DFT results

BEEF-vdW gives NbPt3 in Pm-3m a mean atomic volume of 16.2 Å³/atom. Experimentally, NbPt3 (P21/m) has a volume of 15.35 Å³/atom (diffraction).
DFT-PBEsol predicts that Sc3Zn2Sn in P4/mmm has a mean atomic volume of 19.2 Å³/atom.
PET-OMAD-S (machine-learned potential) predicts that CsHS in P2_1/m (biaxially strained by -1% in the (010) plane) has a mean atomic volume of 29.1 Å³/atom.
r2SCAN+D4 predicts that ZnGa2O4 in Imma has a mean atomic volume of 10.2 Å³/atom.
SG4 predicts that tetragonal scheelite BiVO4 (biaxially strained by -2% in the (001) plane) has a mean atomic volume of 12.4 Å³/atom. As measured, unstrained BiVO4 (Pbcn) has a volume of 13.44 Å³/atom (diffraction).
DFT-HSE06 predicts that ZnMoN2 in P6_3/mmc (biaxially strained by +1.5% in the (10-10) plane) has a mean atomic volume of 9.9 Å³/atom.
DFT-PBEsol gives ordered Na1.5Rb0.5AgBi in Pm a mean atomic volume of 30.0 Å³/atom.
MACE-MPA-0 (machine-learned potential) predicts that ordered Mg0.5Cd0.25Hg0.25Se in I-4 has a mean atomic volume of 28.8 Å³/atom.
MACE-MPA-0 (machine-learned potential) predicts that ordered Ga0.75Al0.25P0.5As0.5 in P3m1 (+2.4% [1-100] uniaxial strain) has a mean atomic volume of 22.5 Å³/atom.
DFT-r2SCAN gives LuWO4 in P2/c (+1.6% biaxial strain in the (010) plane) a mean atomic volume of 11.9 Å³/atom.
vdW-DF-cx predicts that WOBr3 in C2/m (+2% uniaxial strain along [100]) has a mean atomic volume of 24.9 Å³/atom.
DFT-r2SCAN predicts that Sc4N3 in I4/mmm has a mean atomic volume of 13.1 Å³/atom.
DFT-PBEsol predicts that La2ScIn3Te6 in Cm has a mean atomic volume of 33.6 Å³/atom.
DFT-PBEsol predicts that ordered Sn0.1Ge0.3Si0.6 in Imm2 (biaxially strained by +1.5% in the (100) plane) has a mean atomic volume of 22.5 Å³/atom.
PET-OMat-S+D3(BJ) (machine-learned potential) gives ordered In0.2Al0.8N in R-3m (biaxially strained by -1.6% in the (0001) plane) a mean atomic volume of 8.8 Å³/atom.
optB88-vdW predicts that Na2ThBr6 in P-31m has a mean atomic volume of 33.0 Å³/atom.
DFT-r2SCAN predicts that Al6P2AsSb3 in P3m1 has a mean atomic volume of 25.2 Å³/atom.
DFT (LDA) predicts that BaSrAlTaO6 in F-43m has a mean atomic volume of 11.9 Å³/atom.
DFT-r2SCAN predicts that RbNbCl6 in R-3 (at p = 8 GPa) has a mean atomic volume of 21.8 Å³/atom.
DFT-r2SCAN gives BaVN3 in Cmcm (at p = 4 GPa) a mean atomic volume of 15.0 Å³/atom.
MACE-MPA-0 (machine-learned potential) predicts that Co2RhAl3 in P4/mmm has a mean atomic volume of 12.3 Å³/atom.
MACE-MPA-0 (machine-learned potential) predicts that ordered Mg0.5Cd0.5S0.5Se0.5 in P3m1 (at p = 1 GPa) has a mean atomic volume of 26.2 Å³/atom.
DFT (LDA) predicts that Ag2ZnSnS4 in I-42m has a mean atomic volume of 21.6 Å³/atom.
DFT-r2SCAN gives Rb2K3NaF6 in C2 a mean atomic volume of 19.7 Å³/atom.
PET-OMat-S (machine-learned potential) predicts that Co2VSi3 in P-4m2 has a mean atomic volume of 13.1 Å³/atom.
DFT-HSE06 gives ordered Mg0.2Zn0.8Se0.2S0.4Te0.4 in Cm a mean atomic volume of 24.6 Å³/atom.
DFT-HSE06 gives HfRuIrSi2 in I-4m2 a mean atomic volume of 15.2 Å³/atom.
rVV10 gives CaTi2Pt2 in I4/mmm a mean atomic volume of 20.8 Å³/atom.
r2SCAN+SOC gives Ba2N2H in C2/c (biaxially strained by -1% in the (001) plane) a mean atomic volume of 20.5 Å³/atom.
DFT-PBEsol gives W2MoGeC4 in P3m1 (biaxially strained by -1% in the (11-20) plane) a mean atomic volume of 12.3 Å³/atom.
DFT-PBEsol predicts that L12 MnNi3 in Pm-3m (biaxially strained by +0.8% in the (001) plane) has a mean atomic volume of 10.8 Å³/atom. Experiment gives unstrained MnNi3 (Pm-3m) a volume of 11.60 Å³/atom (diffraction).
MS-PBEl gives MoSi5C6 in P3m1 a mean atomic volume of 10.9 Å³/atom.